{"compound": "GaFe", "space_group": "Pm-3m", "method": "GGA-PBEsol", "cell volume per atom [A^3/atom]": 11.6, "measured": "GaFe (R-3m): volume = 13.33 Å³/atom (diffraction)"}
{"compound": "SrPtGa", "space_group": "P213", "method": "MACE-MPA-0 (machine-learned potential)", "arithmetic mean of the Voigt and Reuss shear moduli [GPa]": 16.10, "Hill Young's modulus EH [GPa]": 43.95, "c11 [GPa]": 70.63, "c12 [GPa]": 46.18, "c44 [GPa]": 19.35, "Poisson's ratio (Voigt–Reuss–Hill average)": 0.365}
{"compound": "Fe4CoPt3", "space_group": "P4/mmm", "method": "GGA-PBEsol", "density of states within about 0.2 eV of the Fermi energy [states/eV per atom]": 0.791, "spin polarization around the Fermi energy [%]": -51.18, "largest single-site spin moment (m_max) [μB]": 2.925}
{"compound": "cubic Ba2BiTaO6", "space_group": "Fm-3m", "system": "at 2.5 GPa", "method": "revTPSS", "electron band mass [m_0]": 0.72}
{"compound": "ScAgO2", "space_group": "P3m1", "method": "GGA-PBEsol", "cell volume per atom [A^3/atom]": 12.8}
{"compound": "ErAlB2O6", "space_group": "R-3", "method": "SevenNet-0 (machine-learned potential)", "c44 [GPa]": 66.37, "Poisson's ratio (Voigt–Reuss–Hill average)": 0.289, "longitudinal acoustic velocity (polycrystalline average) [km s⁻¹]": 7.105, "shear sound speed (polycrystalline) [km s⁻¹]": 3.868, "Debye temperature from elastic constants [K]": 600.2}
{"compound": "Hf3Zr2TaN6", "space_group": "P3m1", "method": "HSE", "cell volume per atom [A^3/atom]": 11.5}
{"compound": "KSrHgSb", "space_group": "P-43m", "method": "PET-OMat-S+D3(BJ) (machine-learned potential)", "cell volume per atom [A^3/atom]": 32.6}
{"compound": "Hf2Pt2Co2ZnGa", "space_group": "P-4m2", "system": "1.5 GPa", "method": "r²SCAN", "total magnetic moment per atom [Bohr magnetons per atom]": 0.38}
{"compound": "C34H44", "space_group": "P-1", "system": "3 GPa", "method": "evGW0@r2SCAN", "computed bandgap energy [eV]": 3.05}
{"compound": "LaMnGe", "space_group": "Pmmn", "system": "spins up-up-down-down", "method": "r²SCAN", "computed bandgap energy [eV]": 0.00}
{"compound": "MgGeP2", "space_group": "I-42d", "system": "(001) plane strained biaxially by +3%", "method": "PBEsol+D3", "directional harmonic mean hole mass ⟨1/mh*⟩⁻¹ [m_0]": 0.263, "strain energy Es [meV/atom]": 7.179, "average of the two in-plane principal stresses (tension taken as positive) [GPa]": 1.725}